hexagonal Y2O3 (No. 164), +1.6% (0001) biaxial strain by DD-r2SCANH -> calculated band gap 6.7 eV; vs lab value: unstrained Y2O3 (Ia-3): band gap = 5.6 eV (approximate)
Ti2Hf2CN3 (No. 44), with the lattice vectors of Ti2Nb2CN3 by rSCAN -> N(E) within ~0.2 eV of EF 0.301 states/eV per atom
Li3N (No. 221), -1% axial strain in the [001] direction by PET-MAD-S 1.6 (machine-learned potential) -> volume per atom 14 Å^3/atom; vs lab value: unstrained Li3N (P6/mmm): volume = 11.36 Å³/atom (diffraction)
LiRuF6 (No. 149) by SevenNet-l3i5+D3(BJ) (machine-learned potential) -> lowest zone-center optical phonon frequency (negative if imaginary) 111.5 1/cm
Sr2AuO2Br (No. 166) by HSE -> average electron effective mass 0.59 m_e
CaIn2S4 (No. 66) by DD-RSH-CAM -> calculated minimum direct energy gap 3.651 eV; vs lab value: CaIn2S4 (Fd-3m): optical gap = 2.03 eV (powder, direct, hydrothermal microspheres, UV-Vis DRS Tauc plot)
MgAg2SiS4 (No. 111) by GGA-PBEsol -> static relative permittivity 8
MgAuIn (F-43m) by MS2 -> formation energy from the elements -0.4 eV per atom